{"compound": "Hf2Be2PbTe2", "space_group": "Cmmm", "method": "r²SCAN+rVV10", "theoretical density [g/cm3]": 9.74, "cohesive energy of the solid [eV per atom]": 4.65, "N(E_F) [per eV per atom]": 0.455}
{"compound": "MgHf3C2", "space_group": "P63/mmc", "method": "r2SCAN", "bulk modulus B_0 [GPa]": 127}
{"compound": "FeAlO3", "space_group": "C2/m", "method": "a learned potential, on slabs that it relaxed and DFT didn't", "Wulff-averaged surface energy from slabs optimized by a machine learning interatomic potential without DFT relaxation [J/m^2]": 1.00, "Wulff area fraction of the main facet family from slabs relaxed with a machine-learning potential but not with DFT [%]": 55, "flatness of the Wulff construction from slabs optimized with a machine-learned interatomic potential and not with DFT": 1.19, "elongation of the Wulff polyhedron based on surface slabs relaxed by a machine-learned force field instead of DFT": 1.04, "equilibrium morphology sphericity (slabs optimised by ML potential, not by DFT)": 0.84}
{"compound": "MoSeS", "space_group": "P3m1", "method": "r²SCAN+rVV10", "calculated E_gap [eV]": 0.6, "experimental value": "MoSeS (Janus 1H monolayer, P3m1): optical gap = 1.75 eV (monolayer, 77 K, photoluminescence)"}